Calculated properties

At the HSE06+D3 level, C8H10Se4 (P21) shows a volume of 12.8 Å³ per atom.
At the PBEsol level, NbZrRuN₂ (R3m) shows a volume of 12.2 Å³ per atom.
At the PBEsol level, PbNiAg₂O₄ (P2/m) (remark: not the ground state) shows a volume of 13.8 Å³ per atom.
According to OFR2, IrLaSi (P2₁3) has a volume of 21.6 Å³ per atom. In experiments on it, the volume is 21.47 Å³/atom (diffraction).